{"formula": "Pt2Ni3", "sg": "I4/mmm", "case": "(110) surface plane, 3.8 Å slab", "xc": "hybrid DFT (HSE06)", "computed band gap [eV]": 0.00}
{"formula": "BaIr2Ga5", "sg": "C2/m", "xc": "r2SCAN+SOC", "computed band gap [eV]": 0.00}
{"formula": "V2Te3", "sg": "C2/m", "xc": "HSE06+D3(BJ)", "computed band gap [eV]": 0.00}
{"formula": "YIr4Ga6", "case": "slab model of the (001) surface, ~9 Å thick, indexed on the ordered crystal's axes, outermost Ga replaced by Cd", "xc": "sX-LDA", "computed band gap [eV]": 0.00}
{"formula": "BaNiCu2", "sg": "R3m", "case": "(11-20) surface plane, 6.3 Å slab", "xc": "DFT (r2SCAN)", "computed band gap [eV]": 0.00}
{"formula": "MgCu2SiTe2S2", "sg": "Pmn21", "xc": "DFT (r2SCAN)", "computed band gap [eV]": 1.00}
{"formula": "Ag2HgSI2", "sg": "Cmc21", "xc": "sX-LDA", "computed band gap [eV]": 2.15}
{"formula": "alpha-CuAlBr4", "sg": "P-42c", "xc": "hybrid DFT (HSE06)", "computed band gap [eV]": 3.91, "lab value": "optical gap = 4.39 eV (powder, diffuse reflectance onset)"}
{"formula": "Mg4PdZn2", "case": "slab model of the (0001) surface, ~7 Å thick, indexed on the ordered crystal's axes, outermost Mg replaced by In", "xc": "hybrid DFT (HSE06)", "computed band gap [eV]": 0.00}
{"formula": "eta-Ti3N2", "sg": "R-3m", "case": "(11-20) surface plane, 6.0 Å slab", "xc": "DFT-PBEsol", "computed band gap [eV]": 0.00}
{"formula": "BaNiSnGe2", "sg": "I4mm", "case": "(100) surface, 9.1 Å film", "xc": "hybrid DFT (HSE06)", "computed band gap [eV]": 0.00}
{"formula": "ZrRhCuSi2", "sg": "F222", "xc": "BEEF-vdW", "computed band gap [eV]": 0.00}
{"formula": "Ta3NbC2N2", "sg": "P-6m2", "case": "(11-20) surface plane, 7.4 Å slab", "xc": "N12", "computed band gap [eV]": 0.00}
{"formula": "YSeF", "sg": "P4/nmm", "case": "(101) surface plane, 10.1 Å slab", "xc": "DFT (r2SCAN)", "computed band gap [eV]": 2.14}
{"formula": "LuAlO3 perovskite", "case": "(001) surface plane, 10.2 Å slab", "xc": "HSEsol", "computed band gap [eV]": 4.94}
{"formula": "TiPd2Zn3", "sg": "P4mm", "xc": "DFT (LDA)", "computed band gap [eV]": 0.00}